DFT results

Compound, Space group, System, lab value, Theory, Remark, Result
AlIrO4, I41md, -, -, LDA, -, density of states within about 0.4 eV of the Fermi level 0.334 states/eV per atom
Cu3Pt2Ir, Pmmm, lattice parameters set to CoPt2Cu3 values, -, PBEsol, -, bulk modulus 302 GPa
ZrFeSi, P4/nmm, -, -, r2SCAN+rVV10, -, formation energy -0.6 eV/atom
BaNb5O8, P4/m, "+1.5% biaxial strain in the (001) plane, other dimensions held", -, PET-OMAD-S (machine-learned potential), -, "energy relative to the unstrained cell 6.574 meV/atom; mean in-plane stress, positive in tension 5.317 GPa"
MgBe2Zn2S5, R3m, -3% biaxial strain in the (10-10) plane, -, r2SCAN0, -, calculated band gap 4.6 eV
OsTa4, I4/m, -, -, mBEEF, -, volume 16 Å³/atom
GeAs2Te4, R-3m, "R-3m ordering, 20% unlike pairs", -, r2SCAN+rVV10, -, formation energy 0.0 eV/atom
ZnCuRhMg, Pmmm, -, -, PBEsol, -, volume 14 Å³/atom
CrNbMo2W2C6, Cm, ε_biax = -2.4% in the (001) plane, -, HISS, -, "density of states within about 0.4 eV of the Fermi level 0.212 states/eV per atom; energy relative to the unstrained cell 32.58 meV/atom; mean in-plane stress, positive in tension -22.33 GPa"
Cu2GeAs2, I-42d, -, -, PBEsol, -, formation energy 0.1 eV/atom
Cu3Na3As2Se2S6, P1, lattice parameters set to Na3Cu3P2Se2S6 values, -, HLE16, -, hole mass (harmonic mean over directions) 1.149 m_e
1T-PdSe2, -, under uniaxial strain of +1.2% in the [0001] direction, unstrained PdSe2 (Pbca): volume 21.20 Å³/atom (diffraction), HSE06, -, volume 20 Å³/atom
C8H2F4O4, C2/m, -, -, SevenNet-0+D3(BJ) (machine-learned potential), doubtful: it relaxed to a cell whose proportions differ from the given one's by over 8%, lowest optical phonon at the zone centre (negative if imaginary) -38.29 cm⁻¹
BeCdPb2Se4, P3m1, -, -, PBEsol, -, formation energy -0.4 eV/atom
ZnPt2Ge2, P-3m1, -, -, HSE06, -, bulk modulus 136 GPa
CsCrSO6, P312, spins up-up-down, -, PBEsol, -, net magnetic moment 0.0 μB/atom